DFT results

We ran HSE06, on the structure from r2SCAN, of the electrons alone, at long wavelengths on K$_{2}$VTe$_{3}$O$_{12}$ in R$\bar{3}$m, No. 166 and found that its birefringence is 0.120 and its refractive index is 1.926.
When Li$_{2}$ZnSiSe$_{4}$ in I$\bar{4}$2m, No. 121 is calculated with r2SCAN+rVV10, the net magnetic moment is 0.0 μB per atom.
We ran DFT-r2SCAN on Ho$_{2}$Ni$_{5}$B$_{4}$ in C2/m, No. 12 and found that its density is 8.65 g/cm³, its energy above competing phases is 29 meV/atom and its states at Fermi level is 0.44 per eV per atom.
When Rb2SnAs2 (Ibam) is measured, the volume is 36.15 Å³/atom (diffraction). When Rb$_{2}$SnAs$_{2}$ in Ibam, No. 72 is calculated with DFT-r2SCAN, the volume is 37 Å³ per atom.
We ran full matrix elements in PBEsol, on HSE06's bands on MgCdZn$_{2}$Te$_{4}$ in I$\bar{4}$2m, No. 121 (carriers: electrons) and found that its electron mobility from full matrix elements is 870 cm²/(V s).
We ran DFT-r2SCAN on CuPdS$_{2}$ in Pmna, No. 53 and found that its formation energy is -0.3 eV per atom.
When La$_{3}$GaTe$_{6}$ in Cmc2$_{1}$, No. 36 is calculated with strained cells' stresses (r2SCAN+rVV10), the longitudinal modulus, as AMSET was given it is 63 GPa.
When ordered Mg$_{0.5}$Cd$_{0.5}$Se in Pna2$_{1}$, No. 33 is calculated with DFT-r2SCAN, the net magnetic moment is 0.0 μB per atom.
When FeCoSi2 in P21 is calculated with DFT-r2SCAN, the formation energy is -0.4 eV per atom.
When CaZn$_{10}$Al$_{2}$ in Fmmm, No. 69 is calculated with phonons alone in r2SCAN, at 300 K, the mean free path of electrons at 300 K in r2SCAN, with any correction for spin-orbit coupling is 10.5 nm and the phonon-limited resistivity at 300 K is 16.84 μΩ cm.
We ran DFT-r2SCAN on the (210) surface of CaPtGe in Pnma and found that its work function is 3.4 eV.
When LaRhGa$_{4}$ in Cmcm, No. 63 is calculated with r2SCAN+rVV10, the volume is 19 Å³ per atom.